Calculated properties

Crystal, Symmetry, System, experiment, Theory, Remark, Result
fcc Ca, -, -, -, DFT (PBEsol), -, DOS within ~0.2 eV of E_F 1.290 states/eV per atom; ħω_p (directional average) 4.078 eV; ⟨ρλ⟩ (orientational average) 11.93 10⁻¹⁶ Ω m²
antiperovskite Fe₃PdN, -, -, -, DFT (PBE), -, DOS within ~0.2 eV of E_F 0.848 states/eV per atom; spin polarization near the Fermi level -57.79 %; largest on-site spin moment 2.469 Bohr magnetons
AgCu₂Sn, Fm-3m, (111) plane strained biaxially by +1.5%, -, DFT-LDA, -, DOS within ~0.2 eV of E_F 0.233 states/eV per atom; mean carrier speed at the Fermi energy 11.24 10⁵ m/s
Ta₂Zr₃CN₄, I4/mmm, -, -, DFT (PBEsol), -, DOS within ~0.2 eV of E_F 0.306 states/eV per atom
Ni₂MnGa, Fm-3m, (001) plane strained biaxially by +0.5%, "Ni2MnGa (Fm-3m): ordered moment = 2.27 μB (for Mn, 230 K, Mn on Mn site)", DFT (PBE), -, DOS within ~0.2 eV of E_F 0.693 states/eV per atom; mean carrier speed at the Fermi energy 4.170 10⁵ m/s; spin polarization near the Fermi level -32.83 %; largest on-site spin moment 3.299 Bohr magnetons; strain-induced change in total energy -0.027 meV/atom; direction-averaged in-plane stress σ_ip (positive for tension) 0.017 GPa
NbWTe4, -, sheet, -, DFT (PBE), -, DOS within ~0.2 eV of E_F 0.678 states/eV per atom
W₂CrAlN₂, P4mm, "under biaxial strain of -1.5% in the (001) plane, other dimensions fixed", -, r2SCAN meta-GGA, -, DOS within ~0.2 eV of E_F 0.538 states/eV per atom
Ti₄ZnSiC₂, P-6m2, -, -, DFT (PBE), -, DOS within ~0.2 eV of E_F 0.496 states/eV per atom
PtZnGe₂, Pnnm, -, -, DFT (PBE), -, DOS within ~0.2 eV of E_F 0.330 states/eV per atom
SnCdS₂, P4mm, -, -, rev-vdW-DF2, doubtful, DOS within ~0.2 eV of E_F 0.134 states/eV per atom
YAgOTe, P3m1, -, -, DFT (PBEsol), -, DOS within ~0.2 eV of E_F 0.306 states/eV per atom; mean carrier speed at the Fermi energy 3.114 10⁵ m/s
PtNiAl3, P3m1, at 8 GPa, -, DFT (PBEsol), -, DOS within ~0.2 eV of E_F 0.202 states/eV per atom
NbRu2Ti, Fm-3m, -, -, rSCAN, doubtful, DOS within ~0.2 eV of E_F 0.787 states/eV per atom
AuNiO2, P63/mmc, -1.5% uniaxial strain along [1-100], -, DFT (PBEsol), -, DOS within ~0.2 eV of E_F 0.542 states/eV per atom; spin polarization near the Fermi level 57.87 %; largest on-site spin moment 0.627 Bohr magnetons; strain-induced change in total energy 1.111 meV/atom; σ_uniaxial (tensile > 0) -2.046 GPa
Fe7Co, Immm, +1% biaxial strain in the (001) plane, -, DFT (PBEsol), -, DOS within ~0.2 eV of E_F 0.832 states/eV per atom; spin polarization near the Fermi level 33.70 %; largest on-site spin moment 2.503 Bohr magnetons; strain-induced change in total energy 2.619 meV/atom; direction-averaged in-plane stress σ_ip (positive for tension) 3.744 GPa
SrFeO₂, P4/mmm, -, "ordered moment = 3.6 μB (for Fe, 10 K, neutron powder diffraction)", r²SCAN+rVV10, -, DOS within ~0.2 eV of E_F 0.287 states/eV per atom; mean carrier speed at the Fermi energy 3.075 10⁵ m/s; spin polarization near the Fermi level -62.64 %; largest on-site spin moment 3.383 Bohr magnetons
Pb₃SiGe₄, P3m1, -, -, PBE+D3(BJ), -, DOS within ~0.2 eV of E_F 0.126 states/eV per atom
SrBaRhO4, I4mm, -, -, DFT (PBEsol), doubtful, DOS within ~0.2 eV of E_F 0.539 states/eV per atom; spin polarization near the Fermi level -28.08 %; largest on-site spin moment 0.525 Bohr magnetons
GaBi, P4/mmm, -, -, DFT (PBE), -, DOS within ~0.2 eV of E_F 0.486 states/eV per atom; mean carrier speed at the Fermi energy 9.959 10⁵ m/s; polycrystalline shear modulus in the Voigt-Reuss-Hill approximation 8.23 GPa; VRH-averaged elastic modulus E 23.17 GPa; C11 72.69 GPa; C12 25.31 GPa
PdNiGeSi, Pm, -, -, DFT (PBE), -, DOS within ~0.2 eV of E_F 0.255 states/eV per atom
AuCuSn₈, C222, uniaxial [010] strain of -0.5%, -, DFT (PBE), -, DOS within ~0.2 eV of E_F 0.441 states/eV per atom
PtPdNi₂Si₄, Pm, (010) plane strained biaxially by -2.4%, -, RPBE, -, DOS within ~0.2 eV of E_F 0.332 states/eV per atom; strain-induced change in total energy 7.631 meV/atom; direction-averaged in-plane stress σ_ip (positive for tension) -3.359 GPa
TiNbN₂, P4/mmm, uniaxial [001] strain of +0.8%, -, SCAN, "doubtful: the k-mesh, or the interpolation on it, may be too coarse", DOS within ~0.2 eV of E_F 0.466 states/eV per atom; mean carrier speed at the Fermi energy 7.659 10⁵ m/s
B2 HfRu, -, -, -, AM05, -, DOS within ~0.2 eV of E_F 0.226 states/eV per atom; mean carrier speed at the Fermi energy 7.321 10⁵ m/s; polycrystalline shear modulus in the Voigt-Reuss-Hill approximation 107.3 GPa; VRH-averaged elastic modulus E 276.4 GPa; C11 410.8 GPa; C12 120.3 GPa